Calculated properties

crystal; space group; case; functional; remark; result; measured
Na2PdNiO4; P2/m; spins parallel; r2SCAN meta-GGA; -; "electronic DOS in a window of about ±0.4 eV centered on the Fermi energy 0.245 states/eV per atom; spin polarisation near the Fermi level 21.97 %; largest local spin magnetic moment μ_spin 1.602 μB"; -
Ag2InAsS4; I-4; -; SevenNet-0+D3(BJ) (machine-learned potential); -; mean atomic volume 24.1 Å^3/atom; -
Ag3SO4F; P-43m; -3.6% biaxial strain in the (001) plane; r2SCAN meta-GGA; -; "hole eff. mass (directional harmonic avg.) 1.424 mₑ; E_strained − E_unstrained 5.188 meV per atom; mean in-plane normal stress in the tension-positive convention -1.837 GPa"; -
D022 VPd₃; I4/mmm; -; MACE-MPA-0 (machine-learned potential); -; mean atomic volume 14.8 Å^3/atom; volume 14.34 Å³/atom (diffraction)
Pt₅CuP; P4/mmm; +2.4% strain along [100], no Poisson relaxation; LAK; -; electronic DOS in a window of about ±0.2 eV centered on the Fermi energy 0.744 states/eV per atom; -
CsCd₄N₂As; P4/mmm; -; PET-MAD-S 1.6 (machine-learned potential); -; "isotropic shear modulus μ (Hill approximation) 14.53 GPa; polycrystalline Young's modulus (Hill) 39.10 GPa; second-order elastic constant C11 107.6 GPa; second-order elastic constant C12 24.58 GPa; second-order elastic constant C13 15.92 GPa; second-order elastic constant C33 64.68 GPa"; -
ZrMn₄In; F-43m; spin arrangement: tetrahedral; DFT-LDA; -; "electronic DOS in a window of about ±0.2 eV centered on the Fermi energy 1.547 states/eV per atom; largest local spin magnetic moment μ_spin 0.026 μB"; -
Al5Ga3As6Sb2; Cm; -; r2SCAN meta-GGA; -; "unit-cell parameter a 13.47 Å; b-axis lattice constant 8.176 Å; c 9.775 Å; density ρ 4.412 g/cm³; mean nearest-neighbour distance 2.479 Å; conventional unit cell angle β 133.5 °"; -
Cu4Ga4SeSTe6; Pm; -; PET-MAD-S 1.6 (machine-learned potential); -; mean atomic volume 22.0 Å^3/atom; -
ZnAl2GeN4; I-42m; -; DD-r2SCANH; -; calculated energy band gap 4.80 eV; -
InAl2P3; C2/m; at 0.5 GPa; r2SCAN meta-GGA; -; mean atomic volume 22.4 Å^3/atom; -
EuFCl; P4/nmm; under uniaxial strain of -1% in the [001] direction; PBEsol+SOC; doubtful: the gap is so narrow that the bands may be inverted; conduction-band effective mass 1.06 mₑ; -